LDA run on chalcopyrite CdGeP2 finished: theoretical band gap Eg = 0.92 eV [experiment: band gap 1.72 eV (chalcopyrite)]
HSE06 run on B20 RuGe (P213), -3% uniaxial strain along [001], other dimensions held (remark: doubtful) finished: theoretical band gap Eg = 0.43 eV [experiment: unstrained RuGe (B20 cubic, P213): band gap 0.15 eV (ceramic, electrical resistivity)]
GGA-PBEsol run on BiSr2Sb2 (#71) finished: theoretical band gap Eg = 0.00 eV
mBJ run on ZnMgCdTe3 (#9) finished: theoretical band gap Eg = 2.43 eV
HSE06 run on Co2C (#58), biaxially strained by -2.25% in the (001) plane finished: theoretical band gap Eg = 0.00 eV
GGA-PBEsol run on BeCsBrCl2 (#9), uniaxial [100] strain of -1.2% finished: theoretical band gap Eg = 5.07 eV
HSE06 run on A15 PbV3 (#223) finished: theoretical band gap Eg = 0.00 eV [experiment: band gap 0 eV (A15, a metal, no gap)]
DD-r2SCANH run on SnNiF6 (#148) finished: theoretical band gap Eg = 8.53 eV
BEEF-vdW run on AgEuSeF (#129) finished: theoretical band gap Eg = 0.00 eV [experiment: band gap 2.11 eV (powder, diffuse reflectance spectroscopy)]
r²SCAN run on Pt5W (#189), uniaxial [1-100] strain of +3% finished: theoretical band gap Eg = 0.00 eV
LDA run on MgTe (#216), biaxially strained by -3% in the (111) plane finished: theoretical band gap Eg = 2.17 eV [experiment: unstrained MgTe (F-43m): band gap 3.6 eV]
HSE03+SOC run on AuSc2Mg (#123) finished: theoretical band gap Eg = 0.00 eV